crystal	space group	case	functional	remark	net magnetic moment μ [Bohr magnetons per atom]	measured
Gd2Si2O7 (gadolinium pyrosilicate)	C2/m, #12	biaxial ε∥ = -0.75%, (100) plane	DD-RSH-CAM	-	1.3	-
BaMoF6	R-3m, #166	-	WC	-	0.2	-
L10 IrMn	P4/mmm, #123	under uniaxial strain of +0.75% in the [001] direction	r2SCAN	-	0.0	-
NiPt	R-3m, #166	biaxial ε∥ = +1.5%, (10-10) plane	LDA	-	0.5	unstrained Ni0.5Pt0.5 (alloy, Fm-3m): saturation moment per atom 0.22 μB (average moment per atom)
Ba2IrZnO6	Fm-3m, #225	at 6 GPa	AM05+U	not the ground state	0.2	-
Co6N	P-31m, #162	-	PBEsol+SOC	-	1.3	-
MnFe2Ga	Fm-3m, #225	in the MnFe2Si lattice	r2SCAN	-	1.5	-
CrCuTe4	P2/m, #10	biaxial ε∥ = +3%, (100) plane	r2SCAN+rVV10	-	0.5	-
VFe4Pd	F-43m, #216	in the NbFe4Pd lattice	vdW-DF-cx	doubtful	1.2	-
Mn2Co3Al	Cmmm	+0.75% biaxial strain in the (100) plane	HSE06	-	2.1	-
VInPF6	P3, #143	-	LDA	-	0.3	-
VSn2I6	C2/m, #12	-	LDA	-	0.3	-